Sn3TiO8 [Immm] by rigid-ion Morse (force field) => volume 11.6 Å³ per atom
Mg7S4Se3 [R3m] by optB88-vdW => hole mass (harmonic mean over directions) 0.795 m_e
NbVO4 [Cmmm] by DFT-PBEsol => longest distance from Nb to its first shell of neighbours 2.004 Å
Li2P3 [C2/m] by PBE+D3(BJ) => volume 17.9 Å³ per atom
Nb3AsP2 [Cm], Cm site ordering, fraction of unlike pairs = 50% by DFT-PBEsol => volume 16.1 Å³ per atom
MnFe2Ni9 [Cmmm] by DFT (LDA) => density of states within about 0.4 eV of the Fermi level 0.868 states/eV per atom, spin polarisation near the Fermi level -30.24 %, largest spin moment on one atom 3.032 μB
Zn2SeTe, 2D form by DFT-PBE => density of states within about 0.2 eV of the Fermi level 0.274 states/eV per atom
Ti2WHfSi4 [Pm] by SevenNet-l3i5 (machine-learned potential) => lowest optical phonon at the zone centre (negative if imaginary) 105.0 cm⁻¹
BaPb3 [R-3m] by DFT-PBE => density of states within about 0.4 eV of the Fermi level 0.538 states/eV per atom
monoclinic BaBiO3 [C2/m], +1% uniaxial strain along [010] by DFT-PBE => volume 17.1 Å³ per atom [lab value: unstrained BaBiO3 (C2/m): volume 16.35 Å³/atom (diffraction)]
Pt2GeSi [Pmc21], [010] axis strained uniaxially by +0.75% by DFT-PBEsol => volume 15.8 Å³ per atom
SnHfO4 [I-4] by DFT-PBE => formation energy -2.32 eV per atom